DFT results

Li2TaNbO6 (space group R-3), (11-20) surface, 10.4 Å film
functional: PBE
remark: doubtful: the cells may differ in a second way, such as a distortion that only some of them made, so their differences needn't come from the stated change
calculated E_g: 3.23 eV

2H-AlAuO2 (10-10) surface (space group No. 194), 7.6 Å film
functional: HSE06@PBE
calculated E_g: 1.15 eV

4H-Ge (0001) surface (space group No. 194), 13.1 Å film, hydrogen-capped
functional: PBEsol
calculated E_g: 0.21 eV

AgCuRu2 (space group No. 10)
functional: PBE
calculated E_g: 0.00 eV

AsBiNi2 (space group No. 187)
functional: LDA
calculated E_g: 0.00 eV

ilmenite-type CdO3Sn
functional: PBE0@PBE
calculated E_g: 3.44 eV
experiment: band gap = 3.07 eV (ilmenite)

Ta3Ge4Si2 (space group C2), (001) surface, 20.0 Å film
functional: r²SCAN
calculated E_g: 0.00 eV

O2Ti (space group No. 180)
functional: GW (G₀W₀@PBE)
calculated E_g: 5.50 eV
experiment: O2Ti (anatase, I41/amd): band gap = 3.2 eV

Al2Ga2InN6Y (space group No. 1)
functional: HSE06@PBE
calculated E_g: 3.15 eV

GeMgN2 (space group No. 160)
functional: PBE
calculated E_g: 0.29 eV
experiment: GeMgN2 (Pna21): band gap = 4.28 eV (film, optical transmittance)

AsIn3PSb (space group No. 8)
functional: PBEsol
calculated E_g: 0.00 eV

InGaAl2Sb4 (space group Cm)
functional: HSE06@PBE
calculated E_g: 1.07 eV